Task: estimate the SevenNet-0 (machine-learned potential) result for Mg2CaAs2O8 (R-3, #148).
Answer: lowest ω_opt(Γ) (< 0 if imaginary) -114.6 cm-1

Q: What does PBEsol+DMFT give for Nb2Zr3C4 (C2/m, #12)?
A: The max. long-lived d moment (PM state) is 0.068 μ_B, the max. d-shell μ_inst is 1.665 μ_B and the quasiparticle mass enhancement factor m*/mb is 1.044.

Task: estimate the LDA result for PtVTiS6 (Cm, #8) ((010)-plane biaxial strain: -1%).
Answer: magnetic moment 0.1 μB per atom

Q: What does PET-OMAD-S (machine-learned potential) give for HgWO4 (Cmcm)?
A: The energy per atom referenced to the I41/a structure is -11.81 meV per atom.

Q: What does TM give for Y3LaAs4 (Cmmm, #65)?
A: The electronic DOS in a window of about ±0.2 eV centered on the Fermi energy is 0.102 states/eV per atom.

Q: What does MS2 give for ZrHf2GeO8 (C2/m, #12)?
A: The calculated smallest direct gap is 2.695 eV.

Q: What does TASK give for HgSnSeTe (P63mc)?
A: The median photon energy of the optical transitions is 3.787 eV.

Q: What does r2SCAN+rVV10 give for C20H16Br2 (P-1, #2) ((001)-plane biaxial strain: -0.8%)?
A: The calculated band gap Eg is 3.2 eV.

Q: What does r2SCAN give for epsilon1-Cu3Ge (ε_[100] = -2%, uniaxial)?
A: The atomic volume is 12 Å³/atom.

Q: What does PET-OMat-S (machine-learned potential) give for YbMn2Ge2 (I4/mmm) (-0.8% biaxial strain in the (001) plane) (remark: not the ground state)?
A: The atomic volume is 16 Å³/atom.
In experiments on unstrained YbMn2Ge2 (I4/mmm), the volume is 17.89 Å³/atom (diffraction).

Q: What does r2SCAN give for ZrAl3-type Pd3In (I4/mmm) (-0.5% biaxial strain in the (110) plane)?
A: The out-of-plane strain ε⊥ for the (110) orientation is 0.584 %.

Task: estimate the PBEsol result for Bi2AgS3F (P21/m, #11).
Answer: median photon energy of the optical transitions 3.095 eV

Task: estimate the r2SCAN result for SrLaAgZn (Cm).
Answer: E_form -0.2 eV per atom

Q: What does HSE06 give for Au9MnTa2 (P4/mmm, #123) (remark: doubtful)?
A: The bulk elastic modulus is 150 GPa.

Q: What does r2SCAN give for RhIn2 (Fm-3m)?
A: The elastic stiffness c44 is 31.66 GPa, the Poisson's ratio from the Hill-averaged bulk and shear moduli is 0.365, the longitudinal sound speed in the polycrystalline material is 4.125 km s⁻¹, the isotropic aggregate VS is 1.902 km s⁻¹ and the Debye temperature from elastic constants is 231.0 K.

Task: estimate the HSEsol result for MoKCsOF5 (Imm2, #44) ((010)-plane biaxial strain: +2%).
Answer: magnetic moment 0.1 μB per atom